First-principles data

A sheet of Sb1 Sc1 Se2 Te1 (R3m, no. 160) (2 ML) was studied in r²SCAN+rVV10 (remark: doubtful), where its VBM depth below vacuum equals 6.26 eV.
Within DFT-PBE, O6 Pb1 Sb2 (P-31m, no. 162) is found to have a calculated E<sub>gap</sub> of 2.01 eV. Experiment gives it an optical gap of 3.54 eV (taking the edge as indirect, at an unstated temperature, by diffuse reflectance, on a powder).
A neutral As-site vacancy in As1 Ga1 In1 P1 (Pmm2, no. 25) (32-atom cell, chemical potentials of the pure elements) was studied in r²SCAN+D3(BJ)-ATM (remark: doubtful: it includes the strain energy of another functional's geometry), where its defect formation enthalpy ΔH<sub>f</sub> equals 3.00 eV.
Within DFT-PBEsol, Al2 As2 Ga1 P1(100) surface (Imm2, no. 44) (7.9 Å thick film) is found to have a VBM depth below vacuum of 5.33 eV.
A (010) film of Co1 Fe1 Ni1 (roughly 9 angstroms thick, using the ordered phase's crystallographic axes) was studied in DFT-r2SCAN, where its WF equals 4.48 eV.
Sb replacing Mo in Mo1 Se3 Te1 W1 (P3m1, no. 156) (1/4 substitution) was studied in SCAN, where its calculated widest gap in the density of states around E<sub>F</sub> equals 0.336 eV and its calculated energy separation between the highest filled and lowest empty states equals 0.000 eV.
A sheet of ordered W<sub>0.5</sub>Mo<sub>0.5</sub>S<sub>2</sub> (Pmmn, no. 59) (1 layer thick) was studied in PET-OMat-S+D3(BJ) (machine-learned potential), where its formation enthalpy equals -0.89 eV per atom.
Within DFT-PBE, Zn replacing Al in Al1 Mg1 O4 Sc1 (R3m, no. 160) (1/4 substitution) is found to have a total magnetization of the cell of 0.999 Bohr magnetons and a maximum atom-resolved spin moment of 0.192 Bohr magnetons.
K4SeTe (R-3m) was studied in PBEsol+D3(BJ), where its CBM effective mass equals 0.30 m₀.
Al1 La1 O3(100) surface (I4/mcm, no. 140) (10.8 Å thick film) was studied in DFT-PBE, where its VBM depth below vacuum equals 6.13 eV.
Within vdW-DF, a (111) film of Co (with a thickness of about 10 Å) is found to have a D(E<sub>F</sub>) of 1.392 states/eV per atom, a degree of spin polarisation around E<sub>F</sub> of -80.57 % and a maximum atom-resolved spin moment of 1.669 Bohr magnetons.
Within PBE+rVV10L, a sheet of Pt3Se4Te2 (P3m1) (2 layers) (remark: doubtful) is found to have a WF of 4.80 eV.
The (001) surface of GaTa4Se8 (F-43m) (15.5 Å film) was studied in DFT-r2SCAN (remark: doubtful: it includes the strain energy of another functional's geometry), where its surface energy γ equals 0.30 J/m2.
Within DFT-r2SCAN, a neutral S-site vacancy (site 2 of 2) in Pt3 S4 Se4 Sn1 (P2/m, no. 10) (cell size N<sub>atoms</sub> = 24) is found to have a calculated energy separation between the highest filled and lowest empty states of 0.063 eV.
Within DFT-HSE06, Sn replacing Sb (3-fold site) in a sheet of S3 Sb2 (1/12 substitution) is found to have a VBM depth below vacuum of 6.18 eV.
A sheet of Bi2 S3 (R-3m, no. 166) (1 layer thick) was studied in HSE06@PBE, where its VBM depth below vacuum equals 6.79 eV.
Within DFT-r2SCAN, a neutral Sn vacancy in Hf2CSn MAX phase (P63/mmc) (32-atom cell) is found to have an average DOS within approximately ±0.4 eV of the Fermi level of 0.367 states/eV per atom.
Within DFT-PBEsol, ordered Hf<sub>0.5</sub>Ti<sub>0.5</sub>O<sub>2</sub> (C2/m, no. 12) (remark: doubtful) is found to have a volume of 12.5 A^3/atom.
La1 O3 Y1(11-20) surface (P-3m1, no. 164) (7.5 Å thick film) was studied in HSE06@PBE, where its calculated minimum direct band gap equals 4.179 eV.
Within DFT-r2SCAN, neutral interstitial O in 9R-ZnS (R3m, no. 160) (S-rich case, periodic cell with 24 atoms) (remark: doubtful: it includes the strain energy of another functional's geometry) is found to have a defect formation enthalpy ΔH<sub>f</sub> of 0.11 eV.
Within DFT (LDA), a sheet of F4 V1 (P2<sub>1</sub>/c, no. 14) (2 ML) is found to have a VBM depth below vacuum of 7.68 eV.
Within PET-MAD-S 1.6 (machine-learned potential), F6 Ti1 Tl2 (P-3m1, no. 164) is found to have a formation enthalpy of -3.04 eV per atom.
Within DFT-PBE, the (100) surface of WP2 (C2/m) (14.9 Å film) is found to have an average DOS within approximately ±0.2 eV of the Fermi level of 0.445 states/eV per atom.
A neutral Cu-site vacancy in Cu1 N2 Tl1 Zr1 (P-4m2, no. 115) (cell size N<sub>atoms</sub> = 40) was studied in DFT-PBEsol, where its mean radial displacement of the defect's first coordination shell (positive outward) equals 0.097 angstrom and its maximum change in position of a host atom equals 0.210 angstrom.
α-GeTe(11-20) surface (10.4 Å thick film) was studied in BLYP (remark: doubtful: it includes the strain energy of another functional's geometry), where its surface energy γ equals 0.05 J/m2.
Ge1 O8 Si1 Sn2 (Immm, no. 71) was studied in SCAN, where its m<sub>h</sub>* (harmonic average over directions) equals 1.363 m₀.
Within DFT-PBEsol, the (010) surface of Pb2STe (C2/m) (11.0 Å film) is found to have a conduction band minimum below the vacuum level of 4.34 eV.
C2 Si1 Ta1(10-10) surface (P6<sub>3</sub>mc, no. 186) (13.9 Å thick film) was studied in DFT-PBE, where its surface energy γ equals 1.49 J/m2.
Within DFT-PBEsol, Ge replacing Sn in rock-salt SnTe (Fm-3m, no. 225) (1/16 substitution) (remark: doubtful: the cells may differ in a second way, such as a distortion that only some of them made, so their differences needn't come from the stated change) is found to have a substitution energy of 0.49 eV.
The (001) surface of alpha-cristobalite-like CO2 (P41212) (12.7 Å film) was studied in BLYP, where its conduction band minimum below the vacuum level equals 3.49 eV.
SnGe3SeSTe2 (Pm) was studied in DFT-PBEsol, where its CBM effective mass equals 0.38 m₀.
t-ZrO<sub>2</sub>(100) surface (5.4 Å thick film) was studied in DFT-PBE, where its VBM depth below vacuum equals 4.71 eV.